DFT results

At the r2SCAN+D4 level, a sheet of AlPS4 (C2/m) (2 layers) shows a CBM depth below vacuum of 3.85 eV. At the HISS level, a (101)-oriented Y$_2$Ti$_2$O$_5$S$_2$ surface (I4/mmm) (film thickness 3.7 Å) shows a computed minimum direct band gap of 3.313 eV. As measured, bulk Y2Ti2O5S2 (Ruddlesden-Popper type layered perovskite, tetragonal, I4/mmm) has a band gap of 1.9 eV (powder, UV-vis diffuse reflectance spectroscopy). At the PBEsol level, a neutral Al-on-In antisite in Zr2Pd2Ag2InAl (P-4m2) (32-atom cell) shows a N(E) within ~0.4 eV of E$_F$ of 0.427 states/eV per atom. At the r2SCAN level, MgTiOs2 (Cmmm) shows a calculated density of 12.68 g/cm³, an average nearest-neighbor distance of 2.656 Å and an average distance from Ti to its 8 nearest neighbors of 2.633 Å. According to r2SCAN+rVV10, $\mathrm{Si_{Zn}}$ (6-fold site) in ordered inverse spinel Zn$_2$TiO$_4$ (1 in every 8 substituted) has a substitutional energy of -0.99 eV. According to PBEsol, $\mathrm{Al_{Sn}}^{0}$ in Sc$_6$AlSn (P4/mmm) (32-atom cell, chemical potentials of the pure elements) has a formation energy E$_f$ of 0.83 eV. At the PET-OMAD-S (machine-learned potential) level, $\mathrm{B_{C}}$ in Si$_7$C (I$\bar{4}$2m) (1 in every 8 substituted) shows a substitutional energy of -0.33 eV. At the SevenNet-l3i5 (machine-learned potential) level, Zr$_3$Mn$_3$Ir$_3$Si$_2$Ge (Imm2) shows a speed of sound (shear waves, polycrystal) of 1.780 km/s and a θ$_D$ from elastic constants of 245.2 K. At the HSE06 level, a (111)-oriented Se surface (Pm$\bar{3}$m) (film thickness 12.9 Å) (remark: doubtful: it includes the strain energy of another functional's geometry) shows a surface energy σ of 0.27 J/m^2. Measurements on Se (P3121) find a mean surface energy of 0.291 J/m² (sessile drop). At the PBEsol level, $\mathrm{Ta_{Ca}}$ in CaIn$_2$Bi$_2$ (P6$_3$/mmc) (1 in every 6 substituted) shows an a of 4.572 Å, a cell parameter along the c axis of 18.43 Å, an average nearest-neighbor distance at the 6-coordinate dopant site of 2.945 Å and a change in cell volume per atom of -0.730 %. According to OFR2, Ru$_2$B$_3$ (P6$_3$/mmc) has a N(E) within ~0.4 eV of E$_F$ of 0.205 states/eV per atom. According to PBEsol, a (0001)-oriented Mg$_2$PdAl surface (P6$_3$/mmc) (film thickness 4.3 Å) has a N(E) within ~0.2 eV of E$_F$ of 0.330 states/eV per atom. At the HSE12s level, GdScGe (I4/mmm) shows a computed energy gap of 0.00 eV. According to HSE06, a (110)-oriented PtAuAgZn surface (P4mm) (film thickness 6.1 Å) (remark: doubtful: it includes the strain energy of another functional's geometry) has a surface energy σ of 1.20 J/m^2. According to optB88-vdW, $\mathrm{Sb_{Ta}}$ (site 2 of 2) in Ta$_3$CrSe$_8$ (P$\bar{6}$m2) (1 in every 9 substituted) (remark: not the ground state; doubtful: it includes the strain energy of another functional's geometry) has a substitutional energy of 3.26 eV. According to r2SCAN, Pd$_3$In$_7$ (Im$\bar{3}$m) has an a of 9.499 Å. In experiments on Pd3In7 (Im-3m), a = 9.432 Å (single crystal, single-crystal X-ray diffraction).